First-principles data

HSE06 gives C$_{14}$H$_{21}$NO [P2$_1$] a calculated direct gap E$_g$^dir of 3.82 eV and a calculated band-gap energy (incl. SOC) of 3.82 eV.

HSE06 gives CuTi$_3$V$_2$(PO$_4$)$_6$ [P1] a calculated direct gap E$_g$^dir of 1.65 eV.

HSE06 predicts that GdO(IO$_3$) [Pca2$_1$] has a calculated direct gap E$_g$^dir of 4.12 eV and a calculated band-gap energy (incl. SOC) of 3.86 eV.

HSE06 predicts that Ba$_2$InSbTe$_5$ [Pnma] has a calculated direct gap E$_g$^dir of 1.38 eV, a calculated band-gap energy (incl. SOC) of 1.17 eV and a calculated direct band gap with SOC of 1.24 eV.

HSE06 gives CsCdPuTe$_3$ [Cmcm] a calculated direct gap E$_g$^dir of 2.08 eV.

HSE06 predicts that Li$_4$Mn$_3$Fe(BO$_3$)$_4$ [P1] has a calculated direct gap E$_g$^dir of 3.88 eV.

HSE06 predicts that BaCaZr2O6 [P4/mmm] has a calculated direct gap E$_g$^dir of 5.17 eV and a calculated band-gap energy (incl. SOC) of 4.75 eV.

r2SCAN+U predicts that GdFeO3 [Pnma] has a calculated direct gap E$_g$^dir of 2.69 eV. In experiments on it, the band gap is 2.18 eV (powder, UV-vis diffuse reflectance).

HSE06 predicts that chalcopyrite copper aluminium ditelluride has a calculated direct gap E$_g$^dir of 2.26 eV, a calculated band-gap energy (incl. SOC) of 2.04 eV and a calculated direct band gap with SOC of 2.04 eV. When CuAlTe2 (I-42d) is measured, the band gap is 2.06 eV (chalcopyrite, 300 K).

HSE06 gives Sr2CoO2Br2 [I4/mmm] a calculated direct gap E$_g$^dir of 4.21 eV.

HSE06 predicts that Li$_4$Ca$_2$ThAs$_4$ [Immm] has a calculated direct gap E$_g$^dir of 0.97 eV, a calculated band-gap energy (incl. SOC) of 0.58 eV and a calculated direct band gap with SOC of 0.91 eV.

HSE06 gives C8H20BNaO4 [P21212] a calculated direct gap E$_g$^dir of 6.42 eV and a calculated band-gap energy (incl. SOC) of 6.39 eV.